| formula | symmetry | functional | remark | result | observed |
|---|---|---|---|---|---|
| A15 V₃Sn | - | PBEsol | - | Poisson's ratio (Hill average) 0.472 | - |
| cubic intermetallic ZrCu₄Cd | F4̄3m, No. 216 | r2SCAN | - | Poisson's ratio (Hill average) 0.293; longitudinal speed of sound in a polycrystal 5.130 km/s; transverse speed of sound in a polycrystal 2.777 km/s; elastic Debye temperature 380.2 K | - |
| cubic Hf₇Te (hafnium telluride) | Fm3̄m, No. 225 | r2SCAN | - | Poisson's ratio (Hill average) 0.301; longitudinal speed of sound in a polycrystal 3.689 km/s; transverse speed of sound in a polycrystal 1.970 km/s; elastic Debye temperature 234.8 K | - |
| orthorhombic intermetallic MnCuSn | Pnma, No. 62 | PBEsol | - | Poisson's ratio (Hill average) 0.343; longitudinal speed of sound in a polycrystal 4.246 km/s; transverse speed of sound in a polycrystal 2.078 km/s; elastic Debye temperature 279.0 K | - |
| cubic Pd₇Ge (palladium germanide) | Fm3̄m, No. 225 | r2SCAN | - | Poisson's ratio (Hill average) 0.398; longitudinal speed of sound in a polycrystal 4.565 km/s; transverse speed of sound in a polycrystal 1.881 km/s; elastic Debye temperature 257.6 K | - |
| CrPd2Ag | P4/mmm | r2SCAN | - | Poisson's ratio (Hill average) 0.325; longitudinal speed of sound in a polycrystal 4.617 km/s; transverse speed of sound in a polycrystal 2.350 km/s; elastic Debye temperature 315.0 K | - |
| GaSe2 | P1 | PBEsol | - | Poisson's ratio (Hill average) 0.207; longitudinal speed of sound in a polycrystal 3.183 km/s; transverse speed of sound in a polycrystal 1.934 km/s; elastic Debye temperature 220.7 K | - |
| cubic intermetallic Cr₃Al | Pm3̄n, No. 223 | PBEsol | - | Poisson's ratio (Hill average) 0.258; longitudinal speed of sound in a polycrystal 7.864 km/s; transverse speed of sound in a polycrystal 4.490 km/s; elastic Debye temperature 654.0 K | - |
| cubic NbO₂ (niobium oxide) | Fm3̄m, No. 225 | r2SCAN | - | Poisson's ratio (Hill average) 0.384; longitudinal speed of sound in a polycrystal 7.523 km/s; transverse speed of sound in a polycrystal 3.262 km/s; elastic Debye temperature 505.3 K | NbO2 (I41/a): Debye temperature 597 K (from elastic constants, from low-temperature ultrasonic elastic constants); NbO2 (tetragonal, I41/a): Poisson's ratio 0.318 (298 K, Hill average from single-crystal constants, ultrasonic pulse), longitudinal speed of sound 7.832 km/s (296 K, Hill average from single-crystal constants, ultrasonic pulse), transverse speed of sound 4.069 km/s (298 K, Hill average from single-crystal constants, ultrasonic pulse) |
| cubic Tl₂LiGaF₆ (thallium lithium gallium fluoride) | Fm3̄m, No. 225 | PBEsol | - | Poisson's ratio (Hill average) 0.376 | - |
| Mo3Au | Pm-3n | r2SCAN | - | Poisson's ratio (Hill average) 0.376; longitudinal speed of sound in a polycrystal 5.260 km/s; transverse speed of sound in a polycrystal 2.346 km/s; elastic Debye temperature 313.6 K | - |
| orthorhombic ordered Si₀.₅Ge₀.₅O₂ | Cmmm, No. 65 | r2SCAN | doubtful: two programs disagree under PBEsol | Poisson's ratio (Hill average) 0.234; longitudinal speed of sound in a polycrystal 9.920 km/s | - |